{"compound": "ordered Mg0.5Hg0.5S", "space_group": "Pmc21", "method": "DFT-PBEsol", "remark": "doubtful", "one-third of the trace of the high-frequency dielectric tensor": 6.204, "mean long-wavelength refractive index": 2.491}
{"compound": "Al5PSb4", "space_group": "I-4", "system": "+2.4% biaxial strain in the (001) plane", "method": "DFT-r2SCAN", "atomic volume [Å³ per atom]": 28.1}
{"compound": "ZrCoPtZn", "space_group": "F-43m", "system": "on the lattice of ZrCoNiZn", "method": "DFT-HSE06", "remark": "without LO-TO splitting", "top zone-centre optical mode [1/cm]": 269}
{"compound": "RuNiSn4", "space_group": "R-3m", "method": "DFT-PBEsol", "formation enthalpy [eV per atom]": -0.17}
{"compound": "LiHfPtIn", "space_group": "F-43m", "method": "DFT-PBEsol", "bulk modulus K [GPa]": 138}
{"compound": "AuCuGa2O4", "space_group": "P-6m2", "system": "at 16 GPa", "method": "r²SCAN+D4", "calculated energy band gap [eV]": 0.81}
{"compound": "Ni5Ag intermetallic", "space_group": "Cmmm", "system": "on the lattice of Ni5In", "method": "DFT-r2SCAN", "remark": "without LO-TO splitting", "top zone-centre optical mode [1/cm]": 252}
{"compound": "ScGe2NbO8", "space_group": "I-4m2", "method": "DFT-PBEsol", "lowest optical-branch frequency at the BZ center (negative for an imaginary mode) [1/cm]": 94.78, "one-third of the trace of the high-frequency dielectric tensor": 5.078, "mean phonon thermal conductivity κph at a temperature of 300 K [W/m-K]": 8.425, "κL (⊥ c, 300 K) [W/m-K]": 7.966, "phonon thermal conductivity along the c-axis at 300 K [W/m-K]": 9.342, "average lattice thermal conductivity of the isotopically pure crystal at 300 K [W/m-K]": 8.479}
{"compound": "Sc3As2", "space_group": "R-3m", "method": "DFT-PBEsol", "formation enthalpy [eV per atom]": -0.89}
{"compound": "B20 RuGe", "space_group": "P213", "system": "-1% uniaxial strain along [001]", "method": "r²SCAN0", "remark": "doubtful", "calculated energy band gap [eV]": 1.32, "observed": "unstrained RuGe (B20 cubic, P213): band gap 0.15 eV (ceramic, electrical resistivity)"}
{"compound": "barium calcium magnesium telluride BaCaMgTe3", "space_group": "Cmcm", "system": "-1.5% biaxial strain in the (100) plane", "method": "DFT-HSE06", "calculated energy band gap [eV]": 2.15}
{"compound": "NbW3 intermetallic", "space_group": "P4/mmm", "method": "PET-OMAD-S (machine-learned potential)", "atomic volume [Å³ per atom]": 16.1}